Simulation summary

Crystal, Symmetry, Case, Functional, Result, experimental value
intermetallic Ba2Au, "R-3m, no. 166", -, r2SCAN, calculated band gap 0.00 eV, -
LiCaMgSiN3, "C2/m, no. 12", -, r2SCAN, volume 11.6 Å³ per atom, -
potassium lithium europium phosphide (KLi4Eu2P4), "Immm, no. 71", -, r2SCAN, net magnetic moment 1.18 μB per atom, -
Ta2CN, "R-3m, no. 166", compare: mixture, PBE against the same mixture, energy in PBE above the mixture of its competing phases 107 meV per atom, -
Y2Fe8Co9, P6/mmm, -, r2SCAN, calculated band gap 0.00 eV, -
Cs3TlV2O6F2, "Cm, no. 8", no spin, r2SCAN+rVV10, volume 20.6 Å³ per atom, -
ThTe, Pnma, -, PBE, formation energy -1.02 eV per atom, -
KNb3O2N4, "C2/c, no. 15", -, r2SCAN+rVV10, density 4.63 g/cm³; energy above competing phases 55 meV/atom; cohesive energy 6.25 eV/atom, -
CaSiN2, "P212121, no. 19", -, r2SCAN, density 3.24 g/cm³; energy above competing phases -68 meV/atom; cohesive energy 5.53 eV/atom, -
MoO2Cl2, P4/mbm, -, PBE, volume 26.6 Å³ per atom, -
GeF2, "P213, no. 198", -, HSE06, calculated band gap 5.54 eV, -
FeTiO3, Cm, -, r2SCAN+U, formation energy -2.51 eV per atom, "FeTiO3 (ilmenite, R-3): formation enthalpy = -1233.3 kJ/mol (298 K)"
barium vanadium sulfide (BaVS3), "C2/c, no. 15", -, r2SCAN, volume 23.2 Å³ per atom, BaVS3 (P63/mmc): volume = 22.06 Å³/atom (diffraction)
CrTiNbO6, P42nm, -, r2SCAN+U, density 4.97 g/cm³; energy above competing phases 7 meV/atom, -
radium bismuth oxide (RaBiO3), "Imma, no. 74", -, r2SCAN, volume 17.1 Å³ per atom, -
NaLiCO3, "P-6, no. 174", -, HSE06, calculated band gap 6.47 eV, -
lithium manganese fluoride (Li2MnF5), "P-1, no. 2", -, r2SCAN+rVV10, density 3.12 g/cm³; energy above competing phases 63 meV/atom; cohesive energy 4.39 eV/atom, -
Li3Fe5S8, P1, -, r2SCAN+rVV10, volume 19.3 Å³ per atom, -
lithium mercury bromide (LiHgBr3), "Pnma, no. 62", -, HSE06, calculated band gap 3.31 eV, -
actinium silver oxide (AcAgO2), "R-3m, no. 166", -, r2SCAN, formation energy -2.33 eV per atom, -
Fe2W3O12, Pm, -, r2SCAN+U, net magnetic moment 0.00 μB per atom, -
cobalt manganese tungsten oxide (CoMn2WO6), "R3, no. 146", -, r2SCAN+U, volume 11.3 Å³ per atom, -
intermetallic ZrReTc, "Imma, no. 74", -, r2SCAN, volume 17.2 Å³ per atom, -
LiMnSi2O6, Cmce, -, r2SCAN+U+rVV10, net magnetic moment 0.00 μB per atom, -